First-principles data

PBE0@PBE gives layered hexagonal MgMoN2 (+1.5% (0001) biaxial strain) a computed band gap of 1.65 eV.

TM predicts that rhombohedral zirconium niobium chromium nitride (ZrNb3CrN5) in R3m has a computed band gap of 0.00 eV.

HSE06 predicts that hexagonal Mo-Ni compound MoNi5 in P-62m has a computed band gap of 0.00 eV.

HSE06 gives hexagonal cesium rubidium sodium arsenide (CsRbNaAs) in P63mc (under an applied pressure of 1 GPa) a computed band gap of 0.90 eV.

sX-LDA predicts that orthorhombic copper cadmium germanium sulfide has a computed band gap of 1.82 eV. Experiment gives it a band gap of 2.05 eV (orthorhombic).

HSE06 gives In2Al5P6As in R3m (-0.75% biaxial strain in the (11-20) plane) a computed band gap of 1.88 eV.

HSE06 predicts that tetragonal Ag-Ni-Sn compound Ag2NiSn in P4/nmm (remark: doubtful: it relaxed to a cell whose proportions differ from the given one's by over 8%) has a computed band gap of 0.00 eV.

HSE06 gives Sn4CGe3 in P3m1 (+5.4% shear strain between [0001] and [1-100]) a computed band gap of 0.00 eV.

PBEsol gives tetragonal Co-Pd-Fe compound Co2Pd2Fe3 in I4mm a computed band gap of 0.00 eV.

HSE06 gives cubic AuGeSb in F-43m (+1% uniaxial deformation along [110]) a computed band gap of 0.00 eV.

PBEsol predicts that orthorhombic yttrium aluminum gallium nitride (YAl2GaN4) in Cmmm has a computed band gap of 2.02 eV.

PBEsol predicts that Cr2VWN4 in P3m1 has a computed band gap of 0.00 eV.

r2SCAN0 gives monoclinic magnesium lead tin selenide (MgPbSn2Se4) in P2/m a computed band gap of 0.29 eV.

HISS predicts that CrB-type manganese monoboride has a computed band gap of 0.00 eV. As measured, MnB (Pnma) has a band gap of 0 eV (a metal, no gap).

EV93 gives Fe2BC in P-6m2 (on the lattice of Ru2BC) a computed band gap of 0.00 eV.

optB88-vdW predicts that monoclinic C6H6IP in P21/m has a computed band gap of 2.42 eV.

HSE06 predicts that Sc2Ga4AlInO12 in C2 (+1% uniaxial strain along [100]) has a computed band gap of 4.48 eV.

PBEsol+DMFT gives cubic Ti-Ta-Fe-Ni compound TiTaFeNi in F-43m a computed band gap of 0.00 eV.

DD-RSH-CAM gives trigonal strontium lead telluride (SrPb2Te3) in P-3m1 a computed band gap of 1.60 eV.

HSE06 predicts that monoclinic Ca2ZnNSb in P21/m (cell parameters taken from Sr2ZnNSb) has a computed band gap of 1.05 eV.

PBEsol gives hexagonal CmCl3 in P63/m (under +3.6% shear between [11-20] and [1-100]) a computed band gap of 2.52 eV.

HSE06 gives a nanosheet of Sn4Se3Te a computed band gap of 1.44 eV.

r2SCAN+D3(BJ) gives orthorhombic potassium aluminum telluride (KAlTe2) in Cccm a computed band gap of 2.00 eV.

HSE06 predicts that monoclinic Pd-Pt-Ni compound Pd3PtNi6 in Cm (Cm ordering, 36% unlike pairs) has a computed band gap of 0.00 eV.

PBEsol predicts that rhombohedral sodium ytterbium oxide (NaYbO2) in R-3m (remark: doubtful: two programs disagree under PBEsol; 4f levels left out) has a computed band gap of 4.20 eV. Experimentally, it has a band gap of 4.5 eV (optical absorption).

BLYP gives hexagonal indium gallium sulfide (InGaS3) in P61 (under an applied pressure of 4.5 GPa) a computed band gap of 2.38 eV. Measurements on InGaS3 (P61) at ambient pressure find a band gap of 2.73 eV (imaging spectroscopic ellipsometry).

BEEF-vdW predicts that orthorhombic Al2In4N3As3 in Amm2 has a computed band gap of 0.00 eV.

rVV10 predicts that C11H17NO3 in P1 (at 2 GPa) has a computed band gap of 4.19 eV.

HISS predicts that Cu3Au-type Ni3In (under +3.6% shear between [110] and [001]) has a computed band gap of 0.00 eV. When unstrained Ni3In (P63/mmc) is measured, the band gap is 0 eV (a metal, no gap).

r2SCAN predicts that monoclinic Ga2SbAs in Cm (Cm ordering, 54% unlike pairs) has a computed band gap of 0.00 eV. Measurements on GaAs0.5Sb0.5 (alloy, F-43m) find a band gap of 0.81 eV.

TM predicts that CaO2 in Pa-3 has a computed band gap of 3.53 eV.

LC-ωPBE gives tetragonal sulphur trioxide in P-421c (under an applied pressure of 3 GPa) a computed band gap of 13.59 eV.